## Ag3SI (R3), As substituting for S, 1 in 7
AM05 results
computed widest gap near the Fermi level: 0.415 eV
computed gap between filled and empty levels: 0.000 eV
experiment: undoped Ag3SI (β, Pm-3m): optical gap = 1.11 eV (298 K, annealed, photoacoustic spectroscopy)

## MnRb$_3$H$_5$ (I4/mcm), Cr dopant on a Mn site, 1 of 4 replaced
GGA-PBEsol results
remark: not the ground state
computed widest gap near the Fermi level: 0.586 eV
computed gap between filled and empty levels: 0.000 eV

## Zn$_4$Cd$_2$SeTe$_5$ (P1), neutral Zn vacancy (site 1 of 4), 24-atom host supercell
HSE06 hybrid DFT results
computed widest gap near the Fermi level: 1.391 eV
computed gap between filled and empty levels: 0.000 eV

## PbMgBr$_4$ (P2/m), Sb dopant on a Pb site, 1 of 4 replaced
HSE06+D3(BJ) results
computed widest gap near the Fermi level: 1.414 eV
computed gap between filled and empty levels: 1.405 eV
net spin moment of the cell: 1 μB
largest spin moment on one atom: 0.476 μB

## AlB$_2$N$_3$ (Pm), neutral Al vacancy (site 1 of 2), 48-atom host supercell
AM05 results
computed widest gap near the Fermi level: 2.118 eV
computed gap between filled and empty levels: 0.045 eV

## Al$_4$Ga$_2$InN$_7$ (R3m), neutral N vacancy (site 4 of 7), 42-atom host supercell
DSH results
computed widest gap near the Fermi level: 1.357 eV
computed gap between filled and empty levels: 0.815 eV
net spin moment of the cell: 1 μB
largest spin moment on one atom: 0.081 μB

## CaB2H8 (P42/m)
GLLB-SC results
computed widest gap near the Fermi level: 8.919 eV
computed gap between filled and empty levels: 8.919 eV

## HgTe (mercury telluride) (F-43m)
PBEsol0 results
computed widest gap near the Fermi level: 0.805 eV
computed gap between filled and empty levels: 0.805 eV
experiment: band gap = 0 eV (a semimetal, at an unstated temperature)